{"compound": "Ti5NbAl6 intermetallic", "space_group": "Immm, orthorhombic", "system": "(0 0 1) slab, 5.9 Å slab", "method": "HSE06", "remark": "doubtful: it includes the strain energy of another functional's geometry", "surface energy [J/m²]": 1.89}
{"compound": "MnFe3 intermetallic", "space_group": "P63/mmc, hexagonal", "method": "HSE06", "calculated electronic band gap [eV]": 0.00}
{"compound": "Ag2TeS2Se", "space_group": "Cc", "method": "HSE06", "calculated maximum gap around the Fermi energy [eV]": 2.379, "calculated energy separation between the highest filled and lowest empty states [eV]": 2.379}
{"compound": "Mg2CdZnO4", "space_group": "Cm", "method": "MACE-MPA-0 (machine-learned potential)", "atomic volume [Å³ per atom]": 13.3}
{"compound": "zirconium tin selenide ZrSnSe4", "space_group": "P2/c, monoclinic", "system": "free-standing 2D crystal, 2-layer", "method": "r2SCAN+D3(BJ)", "cleavage energy [J/m²]": 0.31}
{"compound": "In2Al4N3P3", "space_group": "Cm, monoclinic", "method": "optB86b-vdW", "remark": "doubtful: it includes the strain energy of another functional's geometry", "ΔE_f [eV/atom]": -0.39}
{"compound": "HfZrMoZn intermetallic", "space_group": "P4mm, tetragonal", "system": "Nb-for-Zr substitution (Nb_Zr), sublattice concentration 1/8", "method": "PET-OMAD-S (machine-learned potential)", "substitutional energy [eV]": 0.19}
{"compound": "calcium gold indium germanide Ca3AuIn3Ge2", "space_group": "P-62m, hexagonal", "method": "PBEsol", "B_0 [GPa]": 60}
{"compound": "Pd7AlGe2", "space_group": "I4/mmm", "method": "optPBE-vdW", "density of states N(E) averaged over approximately E_F ± 0.2 eV [states/eV per atom]": 0.299}
{"compound": "barium gallium silicide BaGa2Si2", "space_group": "Cmcm, orthorhombic", "system": "(1 0 0) slab, 8.5 Å slab", "method": "HSE06", "density of states N(E) averaged over approximately E_F ± 0.2 eV [states/eV per atom]": 0.151}
{"compound": "magnesium lanthanum iridium oxide MgLa2IrO6", "system": "(010)-oriented film, thickness: approx. 8 Å", "method": "r2SCAN", "largest on-site spin moment [μ_B]": 0.616}
{"compound": "titanium tin selenide TiSnSe4", "space_group": "P-1, triclinic", "method": "rVV10", "density of states N(E) averaged over approximately E_F ± 0.4 eV [states/eV per atom]": 0.437}
{"compound": "W3MoS7Te", "space_group": "P3m1", "system": "Se substituting for Te, 1 in 4", "method": "GFN1-xTB (tight binding)", "remark": "doubtful: it relaxed to a cell whose proportions differ from the given one's by over 8%", "calculated maximum gap around the Fermi energy [eV]": 0.868, "calculated energy separation between the highest filled and lowest empty states [eV]": 0.868}
{"compound": "arsenic monosulfide (AsS)", "space_group": "C2/m, monoclinic", "lab value": "AsS (P21/c): bulk modulus 10.5 GPa (single crystal, hydrostatic single-crystal X-ray diffraction to 5.4 GPa)", "method": "rVV10", "B_0 [GPa]": 24}
{"compound": "Heusler MnCo2Ge", "lab value": "ordered moment 3.25 μB (for Mn, XMCD)", "method": "LDA", "density of states N(E) averaged over approximately E_F ± 0.4 eV [states/eV per atom]": 0.524, "spin polarization ratio near the Fermi energy [%]": 29.45, "largest on-site spin moment [μ_B]": 2.898}
{"compound": "Nb2Rh3Ni3 intermetallic", "space_group": "Pmmm, orthorhombic", "method": "MGGAC", "density of states N(E) averaged over approximately E_F ± 0.4 eV [states/eV per atom]": 0.597}